Simulation summary

Calculations on CdHgS2 in P-4m2 (-0.75% biaxial strain in the (001) plane) with HSE yield a calculated band gap of 0.9 eV.

Calculations on SbTiO3 in R3m with GGA-PBEsol yield a calculated band gap of 0.0 eV.

Calculations on Ta5NbN6 in Cm (+1% uniaxial strain along [100]) with r²SCAN yield a calculated band gap of 0.0 eV.

Calculations on ordered SnS1.75Se0.25 in R3m with GGA-PBEsol yield a calculated band gap of 0.9 eV.

With HSE06@PBE, we obtain for a two-dimensional structure of ordered HfS0.5Se1.5 (+6% biaxial strain in its plane) a calculated band gap of 2.2 eV.

Calculations on SnSi4Ge5 in I-4m2 with HSE yield a calculated band gap of 0.9 eV.

With r2SCAN+D3(BJ), we obtain for Sn5CdO6 in P4mm (on the lattice of Sn5ZnO6) a calculated band gap of 0.0 eV.

Calculations on Rb3K3Ag2O2 in P4mm with PBE0 yield a calculated band gap of 1.7 eV.

Measurements on VN (NaCl type, Fm-3m) find a band gap of 0 eV (a metal, no gap). Calculations on VN in P-62m with revPBE yield a calculated band gap of 0.0 eV.

Calculations on AlInCO in R3m (at 20 GPa) with HSE06+SOC yield a calculated band gap of 0.0 eV.

With PBEsol0, we obtain for ordered In0.5Sc0.5N in Cm a calculated band gap of 3.4 eV.

Experimentally, MoSSe (P3m1) has an optical gap of 1.78 eV (film, 1 layer, 0 K, photoluminescence of the neutral exciton). With r²SCAN, we obtain for MoSSe in P-6m2 (-2.4% biaxial strain in the (0001) plane, other dimensions held) a calculated band gap of 0.9 eV.

In experiments on unstrained InGaO3 (β-Ga2O3 type, C2/m), the band gap is 3.3 eV (approximate). Calculations on InGaO3 in P63/mmc (-1.6% biaxial strain in the (0001) plane) with GGA-PBE yield a calculated band gap of 1.4 eV.

Calculations on SnSi2CGe2 in Cm with PBE+SOC yield a calculated band gap of 0.0 eV.

Experimentally, unstrained YTaO4 (P2/c) has a band gap of 5.1 eV (powder, absorption edge and luminescence excitation). With GGA-PBE, we obtain for M'-YTaO4 in P2/c (-0.5% biaxial strain in the (100) plane) a calculated band gap of 4.1 eV.

Calculations on WNbV2O8 in Cmmm with LDA yield a calculated band gap of 0.0 eV.

With GFN1-xTB (tight binding), we obtain for AlB5N6 in R32 (+1% biaxial strain in the (0001) plane) a calculated band gap of 2.2 eV.

Calculations on ordered AlTe0.5Se0.25S0.25 in P3 with HSE06@PBE yield a calculated band gap of 1.5 eV.

With PBE+D3(BJ), we obtain for MoReS2Se2 in P-6m2 (-0.5% uniaxial strain along [1-100]) a calculated band gap of 0.0 eV.

With SCAN, we obtain for η-AuSn4 in Ccce (+0.75% biaxial strain in the (010) plane) a calculated band gap of 0.0 eV.

With HSE, we obtain for a sheet of MgZnCl4 a calculated band gap of 6.5 eV.

With GGA-PBE, we obtain for ordered TiTa0.5Nb0.5SiGe in Pmm2 a calculated band gap of 0.0 eV.

Calculations on HfZr2TiO8 in Pm with GLLB-SC yield a calculated band gap of 5.2 eV.

With HSE06@PBE, we obtain for Zn3In2Si3N8 in Pm a calculated band gap of 2.0 eV.